Calculated properties

We ran HSE06 on ordered Mg$_{0.25}$Zn$_{0.75}$O in P-4m2, #115 ((001) plane strained biaxially by +3%) and found that its calculated bandgap energy is 2.85 eV. In experiments on Mg0.25Zn0.75O (alloy, P63mc), the band gap is 3.83 eV (film, optical absorption). We ran r²SCAN on ordered Sn$_{0.125}$Si$_{0.875}$ in Pmm2, #25 and found that its calculated bandgap energy is 0.47 eV. When Rb$_{2}$GaH$_{5}$ in I4mm, #107 (keeping the Rb$_{2}$AuH$_{5}$ lattice) is calculated with HSE06, the calculated bandgap energy is 2.15 eV. We ran SCAN on CdHg$_{5}$S$_{2}$Se$_{4}$ in P1, #1 and found that its calculated bandgap energy is 0.00 eV. When ordered Ta$_{2}$Ga$_{0.5}$Al$_{0.5}$C in P-6m2, #187 is calculated with WC, the calculated bandgap energy is 0.00 eV. We ran r²SCAN on Na$_{2}$PbSnCl$_{6}$ in R3, #146 (-3% axial strain along [0001] at fixed cross-section) and found that its calculated bandgap energy is 3.81 eV. We ran HSE12s on MgZn$_{2}$O$_{3}$ in I-4m2, #119 ((110) plane strained biaxially by -2.25%) and found that its calculated bandgap energy is 3.57 eV. In the lab, MgZn2O3 (alloy, P63mc) shows a band gap of 3.99 eV (film, optical transmission). We ran HISS+SOC on CsRbLiInH$_{6}$ in P3m1, #156 ((0001) plane strained biaxially by -0.8%) and found that its calculated bandgap energy is 3.02 eV. When YZn$_{2}$Al in R-3m, #166 is calculated with HSE06, the calculated bandgap energy is 0.00 eV. When CsVOBrCl$_{3}$ in P1, #1 is calculated with PBEsol, the calculated bandgap energy is 0.90 eV. We ran revM06 on Ba2ScBiO6 in Fm-3m and found that its calculated bandgap energy is 5.61 eV. When Pd2B in Pnnm (+2% uniaxial strain along [001], other dimensions held) is calculated with HSEsol, the calculated bandgap energy is 0.00 eV. When ordered Mg$_{0.25}$Hg$_{0.75}$O in Cmcm, #63 is calculated with HSE06, the calculated bandgap energy is 1.50 eV. We ran r2SCAN0 on Nb$_{2}$WO$_{8}$ in Cm, #8 and found that its calculated bandgap energy is 4.13 eV. When Ba$_{3}$Si$_{5}$ in P-62m, #189 (keeping the Sr$_{3}$Si$_{5}$ lattice) is calculated with LDA, the calculated bandgap energy is 0.00 eV. When CdB$_{2}$O$_{4}$ (cadmium metaborate) in Cccm, #66 is calculated with r2SCAN+D3(BJ)-ATM, the calculated bandgap energy is 3.81 eV.